Calculated properties

[Tersoff (force field)] zinc-blende Si0.5Ge0.5: G_VRH = 56.96 GPa, VRH Young's modulus = 140.1 GPa, energy difference ΔE with respect to the P-6m2 phase = -0.77 meV atom⁻¹, Poisson's ratio from the Hill-averaged bulk and shear moduli = 0.230, Vickers hardness (empirical model) = 8.601 GPa, longitudinal wave velocity of the polycrystalline aggregate = 6.424 km s⁻¹
[GFN1-xTB (tight binding)] 4H-SiC, initial space group P63mc: G_VRH = 135.0 GPa, VRH Young's modulus = 331.8 GPa, energy difference ΔE with respect to the Imm2 phase = -290.4 meV atom⁻¹; vs measured: Young's modulus = 405 GPa (4-layer polytype, ceramic, mixed 4H/6H, powder with 3.36 wt% O, 3.15 g/cm3); SiC (phase not stated): shear modulus = 174 GPa (ceramic, reaction bonded, density 3210 kg/m3)
[r2SCAN meta-GGA] Cd2SeTe (R3m): G_VRH = 14.54 GPa, VRH Young's modulus = 39.38 GPa, elastic stiffness c11 = 68.68 GPa, elastic stiffness c12 = 34.63 GPa, elastic stiffness c13 = 31.06 GPa
[PET-OMAD-S (machine-learned potential)] cubic perovskite RbGeI3: G_VRH = 12.05 GPa, VRH Young's modulus = 30.03 GPa, elastic stiffness c11 = 49.67 GPa, elastic stiffness c12 = 4.74 GPa, elastic stiffness c44 = 7.73 GPa, Poisson's ratio from the Hill-averaged bulk and shear moduli = 0.246
[DFT (PBEsol)] wurtzite HgTe (P63mc), in the unit cell of CdTe (remark: doubtful): G_VRH = 12.62 GPa, VRH Young's modulus = 34.58 GPa, elastic stiffness c11 = 61.49 GPa, elastic stiffness c12 = 40.13 GPa, elastic stiffness c13 = 29.68 GPa, elastic stiffness c33 = 75.38 GPa; vs measured: unstrained HgTe (F-43m): shear modulus = 14.7 GPa, Young's modulus = 39.4 GPa (290 K, Hill average from single-crystal stiffnesses)
[SevenNet-l3i5 (machine-learned potential)] LaPrCF (R3m): G_VRH = 21.19 GPa, VRH Young's modulus = 58.04 GPa, elastic stiffness c11 = 132.8 GPa, elastic stiffness c12 = 58.56 GPa, elastic stiffness c13 = 49.32 GPa, elastic stiffness c33 = 98.89 GPa
[PET-OMAD-S (machine-learned potential)] cubic BaSnO3 (Pm-3m): G_VRH = 94.56 GPa, VRH Young's modulus = 233.2 GPa, elastic stiffness c11 = 275.6 GPa, elastic stiffness c12 = 80.77 GPa, elastic stiffness c44 = 92.69 GPa; vs measured: shear modulus = 99.9 GPa (cubic, ceramic, 298 K, about 95% dense), Young's modulus = 244 GPa (cubic, ceramic, 298 K, about 95% dense)
[PET-OMat-S (machine-learned potential)] ordered CdS0.2Se0.6Te0.2 (Imm2): G_VRH = 15.38 GPa, VRH Young's modulus = 41.30 GPa, Poisson's ratio from the Hill-averaged bulk and shear moduli = 0.343, longitudinal wave velocity of the polycrystalline aggregate = 3.500 km s⁻¹, transverse elastic wave velocity in the polycrystal = 1.711 km s⁻¹, Debye temperature from elastic constants = 183.5 K